[DFT (PBEsol)] parkerite-type Pd3Bi2Se2, (010)-plane biaxial strain: +1%: average DOS within approximately ±0.4 eV of the Fermi level = 0.333 states/eV per atom, elastic strain energy = 1.125 meV atom⁻¹, mean in-plane normal stress in the tension-positive convention = 0.912 GPa
[WC] BaCaTi2O6 (space group No. 99) (remark: doubtful: it relaxed to a cell whose proportions differ from the given one's by over 8%): hole conductivity effective mass (directional harmonic mean) = 1.401 m0
[r2SCAN+rVV10] Nb2CN (space group No. 123), shear strain of +4.5% between the [001] and [110] directions: avg. Fermi velocity vF = 7.918 10⁵ m/s
[vdW-DF-cx] AlB2Sb3 (space group No. 156): average DOS within approximately ±0.4 eV of the Fermi level = 0.393 states/eV per atom
[DFT (PBE)] Mg2Pb (space group Fm-3m), +3% uniaxial strain along [001]: average DOS within approximately ±0.2 eV of the Fermi level = 0.118 states/eV per atom, elastic strain energy = 3.487 meV atom⁻¹, uniaxial tensile stress (negative in compression) = 1.323 GPa
[DFT (PBE)] Zr3Mo3Bi2 (space group No. 155): unit cell dimension a = 7.659 angstrom, c-axis lattice parameter = 9.405 angstrom, calculated density = 10.21 g/cm3, average distance from each atom to its closest neighbor = 2.785 angstrom
[DFT (PBE)] Ga3InN4 (space group P-43m): calculated bandgap energy = 1.04 eV; vs experiment: In0.25Ga0.75N (alloy, wurtzite, P63mc): band gap 2.71 eV (film, spectroscopic ellipsometry)
[DFT (PBEsol)] NbWMo2Se8 (space group No. 156), at 6 GPa: average DOS within approximately ±0.4 eV of the Fermi level = 0.216 states/eV per atom
[PBE+U] Rb2KNiO3 (space group P21/c): cell volume per atom = 19.8 A^3/atom
[rVV10] AsSb3 (space group No. 8), (100)-plane biaxial strain: -0.5%: maximum first-shell bond length around arsenic = 2.781 angstrom
[PET-OMat-S (machine-learned potential)] TiV2NbO8 (space group No. 12), (010)-plane biaxial strain: -0.5%: elastic strain energy = 0.487 meV atom⁻¹, mean in-plane normal stress in the tension-positive convention = -1.371 GPa
[PET-OMat-S (machine-learned potential)] Al2SbAs (space group No. 115): cell volume per atom = 26.8 A^3/atom
[PET-OMat-S (machine-learned potential)] Al4As3Sb (space group No. 38): bulk modulus B0 = 61 GPa
[DFT (PBEsol)] MnFe2 (space group No. 164): unit cell dimension a = 3.926 angstrom, c-axis lattice parameter = 4.807 angstrom, calculated density = 8.626 g/cm3, average distance from each atom to its closest neighbor = 2.392 angstrom, minimum first-shell distance around Mn = 2.389 angstrom, maximum first-shell bond length around manganese = 2.418 angstrom
[DFT (PBE)] ZrVN2 (space group No. 187): cell volume per atom = 12.4 A^3/atom
[DFT (PBEsol)] half-Heusler MnPtSn: calculated density = 10.68 g/cm3, average distance from each atom to its closest neighbor = 2.650 angstrom, unit cell dimension a = 6.120 angstrom, ⟨d⟩ from the Sn site to its 4 NNs = 2.650 angstrom; vs experiment: a = 6.25 Å (cubic half-Heusler, 300 K, powder XRD)
[DFT (r2SCAN)] wurtzite AlP (space group No. 186): unit cell dimension a = 3.862 angstrom, c-axis lattice parameter = 6.346 angstrom, calculated density = 2.348 g/cm3, average distance from each atom to its closest neighbor = 2.367 angstrom; vs experiment: AlP (cubic, F-43m): density 2.4 g/cm³ (300 K)
[DFT (LDA)] SnGeN2 (space group No. 187): calculated bandgap energy = 0.00 eV
[DFT (PBE)] delafossite LaCuO2, (0001)-plane biaxial strain: -0.75%: out-of-plane strain normal to (0001) = 0.558 %
[DFT (PBE)] HfTi3O8 (space group P2), +2% biaxial strain in the (001) plane (remark: doubtful): conduction-band effective mass = 3.30 m0
[DFT (PBE)] VTe2, 2D slab: unit cell dimension a = 3.600 angstrom, average distance from each atom to its closest neighbor = 2.706 angstrom, thickness between the outermost atoms = 3.465 angstrom
[GFN1-xTB (tight binding)] zinc-blende CuCl (space group No. 216): bulk modulus B0 = 60 GPa; vs experiment: bulk modulus 39.3 GPa (sphalerite)
[DFT (PBEsol)] rock-salt YBi (space group Fm-3m): average DOS within approximately ±0.2 eV of the Fermi level = 0.153 states/eV per atom, avg. Fermi velocity vF = 7.386 10⁵ m/s, shear modulus (VRH average) = 33.73 GPa, E_VRH = 85.14 GPa, c11 = 146.9 GPa, c12 = 16.08 GPa
[DFT (PBEsol)] Pr2CuS4 (space group No. 139), at 2 GPa: unit cell dimension a = 4.317 angstrom, c-axis lattice parameter = 14.80 angstrom, calculated density = 5.702 g/cm3, average distance from each atom to its closest neighbor = 2.470 angstrom, minimum first-shell distance around Pr = 2.718 angstrom, maximum first-shell bond length around praseodymium = 3.131 angstrom